Simulation summary

According to HSE06+D3, N in P63/mmc (+4.5% uniaxial strain along [11-20]) (remark: without LO-TO splitting) has a highest-frequency Γ mode without LO–TO splitting of 2556 cm-1. Measurements on unstrained N2 (Pa-3) find a highest zone-centre phonon of 2328 cm⁻¹ (Raman).
At the PET-MAD-S 1.6 (machine-learned potential) level, monoclinic cesium rubidium indium bromide (CsRb2InBr4) in P2/m shows a cell volume per atom of 42.0 Å³/atom.
According to r²SCAN, orthorhombic Pt3Au6ZnHg2 intermetallic in Cmm2 (+1% biaxial strain in the (100) plane) has a lowest zone-center optical phonon frequency (negative if imaginary) of 34.25 cm-1.
According to PBEsol+U, tetragonal Au2HgSiTe4 in I-42m has a cell volume per atom of 30.2 Å³/atom.
At the HSE06 level, monoclinic K2Na2SiO4 in C2/m shows an average Si-site bond length (6 nearest neighbors) of 1.926 Å.
According to MACE-MPA-0 (machine-learned potential), hexagonal Mo2Co3Ag intermetallic in P-6m2 has a cell volume per atom of 13.6 Å³/atom.
At the PBEsol level, rhombohedral La2Zr3Zn2 intermetallic in R3m shows a bulk elastic modulus of 66 GPa.
At the PET-OMat-S+D3(BJ) (machine-learned potential) level, hexagonal KHIBr in P63mc shows a ΔH_f of -1.07 eV per atom.
According to HSE06, tetragonal Y3LiAl2 intermetallic in P4/mmm (on the lattice of Sc3LiAl2) has a calculated energy band gap of 0.00 eV.
At the PBEsol level, rhombohedral ordered ZnSe0.5Te0.5 in R3m (+3% biaxial strain in the (0001) plane, other dimensions held) shows an E(ε) − E(0) of 15.44 meV atom⁻¹ and an average of the two in-plane principal stresses (tension taken as positive) of 3.535 GPa.
According to r²SCAN, tetragonal HfTiCu intermetallic in P4/mmm has a cell volume per atom of 16.9 Å³/atom.
According to PBEsol+D3(BJ), rhombohedral gallium sulfide (GaS) in R-3m has a calculated energy band gap of 1.31 eV. As measured, GaS (3-layer polytype, R-3m) has a band gap of 2.55 eV (film, room-temperature photoluminescence).
At the r²SCAN level, tetragonal Mg4Al intermetallic in I4/m shows a lowest zone-center optical phonon frequency (negative if imaginary) of 158.6 cm-1.
At the PBEsol level, IrCu2Al3 in Cmmm shows a D(E) averaged from about 0.2 eV below to about 0.2 eV above E_F of 0.241 states/eV per atom, a Hill-averaged shear modulus G_H of 66.66 GPa, a Young's modulus (Voigt–Reuss–Hill average) of 176.7 GPa, an intraband plasma frequency ω_p (isotropic average) of 5.341 eV, a direction-averaged ρλ of 14.19 10⁻¹⁶ Ω m² and a Poisson's ratio (Hill) of 0.325.
According to r2SCAN0, tetragonal BiSeO in I4/mmm (-1% uniaxial strain along [001]) has a calculated energy band gap of 1.82 eV.
At the LDA level, trigonal tin selenide (SnSe) in P3m1 (remark: doubtful: it relaxed to a cell whose proportions differ from the given one's by over 8%) shows an average v_F of 6.614 10⁵ m/s.